Calculated properties

Calculations on Cd₂Sn₂AsP₂Sb in #5 with revTPSS (remark: doubtful: it includes the strain energy of another functional's geometry) yield a ΔHf of -0.02 eV/atom.

With PET-OMAD-S+D3(BJ) (machine-learned potential), we obtain for 2H-WS2 in P63/mmc a lattice thermal conductivity at 300 K, averaged over x, y and z of 128.3 W/(m K), a basal-plane (⊥ c) lattice thermal conductivity at T = 300 K of 188.9 W/(m K), a c-axis lattice thermal conductivity at 300 K of 7.289 W/(m K) and an average κL at 300 K (isotopically pure) of 171.0 W/(m K). As measured, it has a thermal conductivity of 53 W/(m K) (bilayer), a thermal conductivity of 124 W/(m K) (in the basal plane, 295 K) and a thermal conductivity of 2.9 W/(m K) (along c, 295 K, frequency-domain thermoreflectance).

With optB86b-vdW, we obtain for HfZrSn₂Se₄Te₄ in #12 (remark: doubtful: it includes the strain energy of another functional's geometry) a HfSnSe₂Te₂–ZrSnSe₂Te₂ mixing energy (P-3m1 endmembers as reference) of 0.265 meV per atom.

Calculations on Ba₂CoAgC in #123 (at 3 GPa) with HSE12s+SOC yield a calculated band-gap energy of 0.00 eV.

Calculations on SrHSI in #186 with PBEsol yield a calculated band-gap energy of 3.73 eV.

Calculations on Au2AsPS8 in C2 with vdW-DF2 yield a CBM effective mass of 1.04 m_e.

Calculations on zinc-blende AlP in #216 (-1% uniaxial strain along [110]) with DD-r²SCANH yield a calculated direct band gap of 4.527 eV. When unstrained AlP (F-43m) is measured, the smallest direct gap is 3.62 eV.

Calculations on Y₆MoO₁₂ in #148 (-3% uniaxial strain along [11-20]) with HSE06 yield a calculated band-gap energy of 3.62 eV.